[DFT-r2SCAN] tetragonal Ru₅Pt₄ (I4/mmm, tetragonal): N(E) within ~0.2 eV of E_F = 0.851 states/eV per atom
[DFT-r2SCAN] MnP-type iridium monosilicide (Pnma, orthorhombic): cell parameter a = 5.545 Å, cell length b = 3.269 Å, unit-cell parameter c = 6.263 Å, ρ = 12.89 g/cm³, average nearest-neighbour interatomic distance = 2.409 Å, minimum distance from Ir to its nearest neighbors = 2.409 Å; vs experimental value: a = 5.558, b = 3.211, c = 6.273 Å (diffraction, on the paper's own axes), density 13.065 g/cm³ (X-ray)
[DFT-r2SCAN] hexagonal Sn₄C₂TeSe (P6̄m2, hexagonal), P = 9 GPa: cell parameter a = 3.622 Å, unit-cell parameter c = 13.10 Å, ρ = 7.874 g/cm³, average nearest-neighbour interatomic distance = 2.555 Å, minimum distance from C to its nearest neighbors = 2.436 Å, maximum distance from C to its first-shell neighbors = 2.438 Å
[DFT-HSE06] Cd7S5Se2 (C2/m): computed smallest valence-to-conduction band gap at the same k-point = 1.078 eV
[DFT-PBEsol] orthorhombic Mg₂Zn₂SSe₂Te (Amm2, orthorhombic): directionally averaged hole effective mass (harmonic mean) = 0.309 m_e, median optical transition energy E_med = 5.320 eV
[vdW-DF-cx] Sc6Zn6In2Sn (C2/m): N(E) within ~0.4 eV of E_F = 0.802 states/eV per atom
[DFT-HSE06] rhombohedral Y₅Ti₃N₈ (R3̄m, rhombohedral), uniaxial strain ε = -1.6% along [11̄00]: volume per atom = 12.1 Å3/atom
[DFT-HSE06] trigonal Ag₂Cu₇ (P3̄1m, trigonal), in the unit cell of Ni₂Cu₇: computed bandgap = 0.00 eV